First-principles data

We ran r²SCAN+U on wolframite-type MgWO₄ (No. 13) and found that its shear modulus is 70 GPa and its E is 182 GPa.
When GeMo₂O₈ (No. 13) is calculated with HSE06, the computed minimum direct band gap is 4.04 eV, the ρ_calc is 5.32 g/cm^3 and the formation energy ΔEcp relative to the most competing phases is 110 meV per atom.
Measurements on CdSnF6 (R-3) find a volume of 15.06 Å³/atom (diffraction). We ran r2SCAN on CdSnF6 (R-3) and found that its volume is 15.0 Å³/atom.
We ran r2SCAN on the (111) surface of CoNi7 (Fm-3m) and found that its surface energy σ is 2.15 J/m^2.
We ran Boltzmann equation in PET-MAD, on a structure that the potential relaxed and DFT didn't on Cu₂HgSiTe₃Se (No. 8) (temperature: 300) and found that its relative coherence contribution to the lattice thermal conductivity at 300 K (BTE, machine-learned potential) is 4.27 %, its proportion of heat-carrying phonon scattering due to 4-phonon interactions at 300 K (Peierls-Boltzmann equation, machine-learning force field) is 16.5 %, its MFP below which phonons contribute 50% of κ_lat at 300 K (ML potential, BTE) is 61.7 nm, its aa component of the lattice thermal conductivity tensor at 300 K (phonon Boltzmann equation, ML interatomic potential) is 1.93 W/(m K), its MLIP-based phonon thermal conductivity in the b direction at 300 K from Boltzmann transport theory is 1.96 W/(m K) and its c-axis κ_lat at 300 K from Boltzmann transport with a machine-learned force field is 1.74 W/(m K).
We ran ensemble Monte Carlo (on r²SCAN's valleys corrected by HSE06) on Mg₂HgSe₃ (No. 9) and found that its transient electron drift velocity averaged over the initial 50 nm at 100 kV/cm is 2.21 10⁷ cm/s and its drift velocity of electrons in an electric field of 100 kV/cm is 1.24 10⁷ cm/s.
In the lab, Dy2O3 (Ia-3) shows a volume of 15.01 Å³/atom (diffraction). We ran r²SCAN+rVV10 on Dy₂O₃ (No. 164) and found that its volume is 13.3 Å³/atom.
When Sr3Ga3Al (C2/m) is calculated with linear response in r²SCAN, the EPC constant λ is 0.46.
When ZnCr2O4 (Fd-3m) is measured, the linear thermal expansion coefficient is 7.1 10⁻⁶/K (spinel, listed for 800 °C). We ran PBEsol, quasi-harmonic to first order on zincochromite (ZnCr₂O₄) and found that its mean linear thermal expansivity at 300 K calculated with the PBEsol functional is 4.2 ppm/°C, its average αL (PBEsol, 300–1000 K) is 5.8 ppm/°C, its average Grüneisen parameter at 300 K (PBEsol) is 0.80 and its PBEsol temperature derivative of pressure at constant volume at 300 K is 2.42 MPa/K.
In the lab, Ca2BeSi2O7 (P-421m) shows a density of 3.113 g/cm³ (gugiaite, X-ray density). When gugiaite (Ca₂BeSi₂O₇) is calculated with r2SCAN, the ρ_calc is 3.12 g/cm^3, the formation energy ΔEcp relative to the most competing phases is -11 meV per atom and the E_coh is 6.32 eV/atom.
We ran r2SCAN on the Ba₄GaO (011) surface (No. 63) and found that its E_vac − EF is 2.18 eV.
When AgAsS (No. 62) is calculated with HSE06, the computed band gap is 0.61 eV.
We ran r2SCAN on BaSr2UN4 (Fmm2) and found that its total magnetic moment per atom is 0.00 μB per atom.
When Ti₂Sn₃O₁₀ (No. 35) is calculated with DD-RSH-CAM with spin-orbit coupling, the computed DD-RSH-CAM Eg(min. direct) − Eg(fundamental) is 0.00 eV.
We ran r2SCAN on La₂PtGe (No. 11) and found that its total magnetic moment per atom is 0.00 μB per atom.
When DyCd₂ (No. 191) is calculated with r2SCAN, the formation energy from the elements is -0.38 eV/atom.
When ordered CdSe₀.₅S₀.₅ (No. 33) (temperature: 600, bands: hse06, carriers: electrons, doping: 19) is calculated with r²SCAN's bands fitted to HSE06's (with spin-orbit coupling), the SOC-included HSE06 gap of the input bands is 1.77 eV.
When Mg3TaIr4 (Im-3m) is calculated with r2SCAN, the volume is 14.9 Å³/atom.
We ran r2SCAN on the Nb₄NiSi (332) surface (No. 124) (spin-restricted) and found that its E_vac − EF is 4.23 eV.
When HfAg₃ (No. 129) is calculated with r²SCAN+D4, the middle principal plasma frequency normalised by the highest is 1 and the solar absorptance of a flat surface is 31 %.
When Bi₂₄O₃₃(AsO₄)₂ (No. 16) is calculated with r2SCAN, the bulk modulus B is 56 GPa.
When Mn₆Co₆Ga₃Ge (No. 166) is calculated with r2SCAN, the volume is 12.1 Å³/atom.
When TiV₃N₄ (No. 221) is calculated with r2SCAN, the total magnetic moment per atom is 0.00 μB per atom.
When Y₃Pd₂Zn₉ (No. 71) is calculated with r2SCAN, the formation energy from the elements is -0.51 eV/atom.
We ran DD-r²SCANH with spin-orbit coupling on LaTiO₂N (No. 24) and found that its energy by which the lowest direct gap exceeds the band gap with the DD-r2SCANH functional is 0.03 eV.
When Li₂NiTi₄O₄(PO₄)₄ (No. 2) is calculated with r²SCAN+U, the computed band gap is 3.52 eV.
We ran r2SCAN on Cs2Te3 (Cmc21) and found that its ε∞ (r2SCAN) is 6.44.
When SrCu(PO₄)F (No. 19) is calculated with r²SCAN+U, the volume is 12.0 Å³/atom.
When zinc-blende InP (F-43m) is calculated with strained cells' levels (r²SCAN, without spin-orbit coupling), the electron deformation potential is 6.5 eV.
We ran r2SCAN on Th2SiS (R-3m) and found that its ρ_calc is 8.45 g/cm^3, its E_coh is 6.29 eV/atom and its total density of states (TDOS) at EF is 0.621 per eV per atom.
We ran r²SCAN+rVV10 on chalcopyrite CuBSe2 (I-42d) and found that its total magnetic moment per atom is 0.00 μB per atom.
When CaY₂Ge₄O₁₂ (No. 67) is calculated with HSE06, the computed minimum direct band gap is 5.27 eV.